| Formula | Space group | System | Functional | Remark | Highest zone-center phonon frequency [cm-1] | experiment |
|---|---|---|---|---|---|---|
| Ta2Si | I4/mcm | -1.2% biaxial strain in the (110) plane | PET-OMAD-S (machine-learned potential) | without LO-TO splitting | 429 | - |
| CsLiCdO2 | P3m1 | - | MACE-MPA-0 (machine-learned potential) | without LO-TO splitting | 459 | - |
| tetragonal ordered In0.75Al0.25As | #121 | - | PBEsol | without LO-TO splitting | 337 | - |
| rhombohedral RbOsF6 | #148 | cell parameters taken from KOsF6 | PBEsol | without LO-TO splitting | 670 | - |
| monoclinic In3GaSe3S | #8 | [001] axis strained by +1.5%, remaining dimensions unchanged | r²SCAN+D3(BJ) | without LO-TO splitting | 284 | - |
| monoclinic Zr2Te3SeCl4 | #8 | applied [100]–[010] shear of +3% | PBEsol | doubtful: it relaxed to a cell whose proportions differ from the given one's by over 8%; without LO-TO splitting | 280 | - |
| Si3P4 | P63/m | - | r²SCAN | without LO-TO splitting | 558 | Si3P4 (P-43m): highest zone-centre phonon 494 cm⁻¹ (nanostructure, infrared absorption) |
| hexagonal WMoVC3 | #174 | - | r²SCAN | without LO-TO splitting | 669 | - |
| tetragonal platinum(II) sulfide | #84 | [110] axis strained by -4.5%, remaining dimensions unchanged | PET-MAD-S 1.6 (machine-learned potential) | without LO-TO splitting | 468 | - |
| tetragonal Tl2TeCl2Br4 | #87 | - | r²SCAN | without LO-TO splitting | 260 | - |
| rhombohedral Rh4Bi4Se3S | #146 | - | r²SCAN | without LO-TO splitting | 290 | - |
| Sn2PbSi | R3m | on the lattice of Sn2GeSi | PBEsol | without LO-TO splitting | 358 | - |
| Zr2Pt2GaSb | I-42d | at 4 GPa | PBEsol | without LO-TO splitting | 246 | - |
| rhombohedral CaLa2Ir | #160 | pressurized to 6 GPa | PET-OMat-S (machine-learned potential) | without LO-TO splitting | 164 | - |
| Rb2Sc2F4Br3Cl | I4mm | -3% biaxial strain in the (001) plane | PBEsol | without LO-TO splitting | 654 | - |
| trigonal Sr3S2Se | #164 | - | PBEsol | without LO-TO splitting | 254 | - |
| tetragonal Hf4AgCu | #123 | - | PBEsol | without LO-TO splitting | 161 | - |
| monoclinic InAl3As2SbP | #6 | cell parameters taken from InGa3As2SbP | PBEsol | without LO-TO splitting | 379 | - |
| Sb4Al4NAs7 | R3m | - | PET-OMat-S (machine-learned potential) | without LO-TO splitting | 511 | - |
| monoclinic BeIn2SnAs2P2 | #5 | - | HSE06 | without LO-TO splitting | 530 | - |
| tetragonal Na2SrSiO4 | #121 | - | PBEsol | without LO-TO splitting | 848 | - |
| NbSi3CGe3 | Amm2 | - | PET-OMAD-S (machine-learned potential) | without LO-TO splitting | 768 | - |
| indium antimonide | - | +2.4% uniaxial strain parallel to [110] | r²SCAN | without LO-TO splitting | 173 | unstrained InSb (zincblende, F-43m): highest zone-centre phonon 179.6 cm⁻¹ (300 K, polarized micro-Raman) |
| monoclinic CaZnP | #12 | +2% uniaxial strain parallel to [010] | HSE06 | without LO-TO splitting | 284 | - |
| GeSi5 | P3m1 | - | PBEsol | without LO-TO splitting | 497 | - |
| tetragonal VIr2Zn | #123 | +1% (001) biaxial strain | HSE06 | without LO-TO splitting | 299 | - |
| monoclinic SnZrS3Se | #8 | - | r²SCAN+D3(BJ) | without LO-TO splitting | 327 | - |
| orthorhombic Ca2Co2BSi | #71 | -3% (100) biaxial strain | PBEsol | without LO-TO splitting | 894 | - |
| tetragonal CuRh2Pt | #119 | - | PBEsol | without LO-TO splitting | 247 | - |
| rhombohedral ordered Ge0.6Si0.4 | #166 | - | Tersoff (force field) | without LO-TO splitting | 501 | - |
| cubic SrSnH6 | #225 | - | SevenNet-0 (machine-learned potential) | without LO-TO splitting | 1623 | - |
| tetragonal CsAgZnTe2 | #119 | - | r²SCAN | without LO-TO splitting | 154 | - |